{"compound": "EuBiV₂O₈", "space_group": "I-4m2", "method": "HSE06", "calculated energy band gap [eV]": 2.8, "lab value": "EuBiV2O8 (alloy, I41/amd): band gap 2.64 eV (diffuse reflectance)"}
{"compound": "Li₇CrN₄", "space_group": "P4₂/nmc", "method": "r2SCAN", "energy above the convex hull [meV per atom]": 0.0, "E_coh [eV/atom]": 3.54, "calculated density [g/cc]": 2.42}
{"compound": "YNi₂Al₃", "space_group": "P6/mmm", "method": "r2SCAN", "average net Bader charge per Y atom [e]": 1.67, "average net Bader charge per Ni atom [e]": -2.51, "average net Bader charge per Al atom [e]": 1.11}
{"compound": "Ba₄Pd₂Ag₅", "space_group": "P2/m", "method": "r2SCAN", "ε_2^inter(0.5 eV)": 31, "ε_2^inter(0.75 eV)": 25, "ε_2^inter(1 eV)": 16, "ε_2^inter(1.25 eV)": 18, "ε_2^inter(1.5 eV)": 15, "ε_2^inter(2 eV)": 10}
{"compound": "MgHf₂Zr", "space_group": "P4/mmm", "method": "r2SCAN", "5d-projected local density of states at the Fermi level per eV per hafnium atom": 1.17, "4d-projected local density of states at the Fermi level per eV per zirconium atom": 0.59}
{"compound": "Ba2MgGa2As4", "space_group": "C2/m", "method": "r2SCAN+rVV10", "occupied As 4s band centre relative to the VBM [eV]": -10.49, "4p-projected electron count per As site in the occupied bands": 4.3, "occupied As 4p band centre relative to the VBM [eV]": -2.53}
{"compound": "K₂HgZn₂H₆", "space_group": "P-1", "method": "r2SCAN", "energy above the convex hull [meV per atom]": 47, "E_coh [eV/atom]": 1.90, "calculated density [g/cc]": 3.33, "formation energy per atom including spin-orbit coupling [eV/atom]": -0.158}
{"compound": "K3Sc3ZrS8", "space_group": "R-3m", "method": "r2SCAN", "electric field gradient V_zz at K [×10²¹ V/m²]": -2.54, "K quadrupolar asymmetry parameter η_Q": 0.51, "magnitude of e²qQ/h at the K site [MHz]": 3.70, "highest K NQR frequency [MHz]": 1.93, "electric field gradient V_zz at Sc [×10²¹ V/m²]": -0.40, "Sc quadrupolar asymmetry parameter η_Q": 0.60}
{"compound": "C₁₂H₁₆FeN₆O₂S₂", "space_group": "P-1", "method": "r2SCAN+rVV10 shifted to the HSE06 gap", "long-wavelength refractive index": 1.90, "clamped-ion dielectric permittivity ε(∞)": 3.61, "real refractive index (589 nm)": 2.02, "birefringence Δn at long wavelengths": 0.290, "birefringence at 589 nm": 0.461, "lowest photon energy with direct absorption coefficient α_dir ≥ 1 μm⁻¹ [eV]": 2.59}
{"compound": "RbYbS₂", "space_group": "R-3m", "method": "r2SCAN+rVV10", "size of the spin moment per ytterbium atom with spin-orbit interaction included [Bohr magnetons]": 0.70}
{"compound": "TaPd₆Cu", "space_group": "P4/mmm", "method": "r2SCAN", "unscreened plasma energy of the conduction electrons [eV]": 4.39, "minimum unscreened plasma energy over polarizations [eV]": 3.37, "lowest plasmon energy ħω_pl [eV]": 22.17, "solar absorptance α_s (opaque) [%]": 39, "luminous transmittance T_lum for a 10 nm thin film [%]": 11, "hyperbolic spectral bandwidth Δ(ħω) [eV]": 0.00}
{"compound": "Ca₂InGaO₅", "space_group": "Cmc2₁", "method": "r2SCAN", "compression modulus [GPa]": 126}
{"compound": "Ba₂MgTe₃", "space_group": "Pnma", "method": "r2SCAN+rVV10", "energy above the convex hull [meV per atom]": 0.0, "E_coh [eV/atom]": 4.06, "calculated density [g/cc]": 5.08, "formation energy per atom including spin-orbit coupling [eV/atom]": -1.751}
{"compound": "AuTi4S8", "space_group": "F-43m", "method": "r2SCAN", "electric field gradient V_zz at Au [×10²¹ V/m²]": 0.00, "electric field gradient V_zz at Ti [×10²¹ V/m²]": 0.97, "Ti quadrupolar asymmetry parameter η_Q": 0.00, "magnitude of e²qQ/h at the Ti site [MHz]": 5.80, "highest Ti NQR frequency [MHz]": 1.24}
{"compound": "Ag3Zn12Ga", "space_group": "P4/mmm", "method": "r2SCAN", "4d-projected electron count per Ag site in the occupied bands": 9.8, "occupied Ag 4d band centre relative to E_F [eV]": -5.72, "3d-projected electron count per Zn site in the occupied bands": 10, "occupied Zn 3d band centre relative to E_F [eV]": -7.95, "4s-projected electron count per Ga site in the occupied bands": 1.7, "occupied Ga 4s band centre relative to E_F [eV]": -6.59}
{"compound": "Na₃NdTb₂Se₆", "space_group": "C2/m", "method": "r2SCAN+rVV10", "remark": "4f levels left out", "energy above the convex hull [meV per atom]": 2, "calculated density [g/cc]": 5.39}